| Crystal | Symmetry | Case | Functional | Remark | Ionization energy [eV] | observed |
|---|---|---|---|---|---|---|
| PdAg<sub>2</sub>F<sub>4</sub> (010) surface | P2<sub>1</sub>/c | 13.1 Å thick film | LDA | - | 6.17 | - |
| BeZnTe2 | Pmc21 | (010) surface, 21.4 Å film | mTASK | - | 5.22 | - |
| zirconium germanate (110) surface | I4<sub>1</sub>/amd | 11.9 Å thick film | AM05 | - | 7.48 | - |
| CuAsSe<sub>2</sub> | - | (100)-oriented slab, around 8 Å in thickness, indices relative to the ordered structure's axes, outermost As exchanged for Sb | PBEsol | - | 4.63 | - |
| ordered Si<sub>0.5</sub>Ge<sub>0.5</sub> (001) surface | Fmmm | hydrogen-terminated film, 14.6 Å thick | BEEF-vdW | - | 4.61 | - |
| AgNO3 | P21212 | (001) surface, 10.2 Å film | PBEsol | - | 6.40 | - |
| K2TlBr3 | Immm | (010) surface, 16.3 Å film | SCAN | - | 5.88 | - |
| GaAl2PAs2 | Immm | (100) surface, 3.6 Å film | LDA | - | 5.08 | - |
| Al<sub>2</sub>Ga<sub>3</sub>PAs<sub>4</sub> (010) surface | Cm | 4.0 Å thick film | r²SCAN | - | 5.73 | - |
| PoSbBr | P3m1 | 2D sheet, 2-layer-thick film | TASK | doubtful | 6.60 | - |
| Ga<sub>2</sub>InP<sub>2</sub>Sb (010) surface | Imm2 | 8.2 Å thick film | mTASK | - | 4.35 | - |
| germanium selenide (100) surface | Imm2 | 11.3 Å thick film | r²SCAN+rVV10 | - | 5.25 | GeSe (orthorhombic layered, Pnma): ionisation energy 5.12 eV ((100) face, UPS) |
| Mo2S2SeTe | - | sheet | PBEsol | doubtful | 5.10 | - |
| silver indium sulfide (100) surface | Pna2<sub>1</sub> | 10.5 Å thick film | PBEsol | - | 5.71 | - |
| Y<sub>2</sub>Cs<sub>2</sub>S<sub>3</sub>Te (11-20) surface | P3m1 | 4.1 Å thick film | HSE06 | - | 5.15 | - |
| lutetia (0001) surface | R-3c | 9.8 Å thick film | PBEsol | - | 3.34 | - |
| Pb4CdS5 | Immm | (100) surface, 8.2 Å film | LDA | - | 4.91 | - |
| MgYCuP2 | P3m1 | (11-20) surface, 12.0 Å film | WC | - | 3.70 | - |
| CdMgSSe (11-20) surface | P3m1 | 4.2 Å thick film | HSE06 | - | 6.94 | - |
| Si<sub>2</sub>CSn (100) surface | Fmm2 | 12.8 Å thick film | HISS | - | 5.31 | - |
| cesium peroxide (110) surface | Cmce | 15.9 Å thick film | HSE12s | - | 2.78 | - |
| Cu2ZrS3 | C2/m | (100) surface, 9.1 Å film | r²SCAN+D3(BJ)-ATM | - | 5.06 | - |
| tristrontium dibismuthide (11-20) surface | P-3m1 | 14.1 Å thick film | PBEsol | - | 3.22 | - |
| Tl2PtCl6 | Fm-3m | (111) surface, 22.4 Å film | PBEsol | - | 6.66 | - |
| ordered Hg<sub>0.6</sub>Zn<sub>0.4</sub>Te (010) surface | Imm2 | 11.2 Å thick film | LDA | - | 5.17 | - |
| Ga5PAs4 | I-4m2 | (100) surface, 7.9 Å film | HSE12s | - | 5.52 | - |
| ordered Hf<sub>0.75</sub>Ti<sub>0.25</sub>S<sub>2</sub> | R-3m | 2D sheet, 3-layer-thick film | rVV10 | - | 6.39 | - |
| Pb<sub>2</sub>SrF<sub>6</sub> (001) surface | Immm | 12.4 Å thick film | PBEsol | - | 6.23 | - |
| actinium oxychloride (100) surface | P4/nmm | 8.4 Å thick film | optPBE-vdW | - | 5.57 | - |
| BiSrLi (100) surface | P4/nmm | 7.2 Å thick film | HSE06 | - | 3.28 | - |
| ordered Mg<sub>0.5</sub>Zn<sub>0.5</sub>O (100) surface | P4/nmm | 7.5 Å thick film | PBEsol | - | 4.52 | - |
| CuSnSbSe3 | P21/m | (010) surface, 6.0 Å film | r²SCAN | - | 5.00 | - |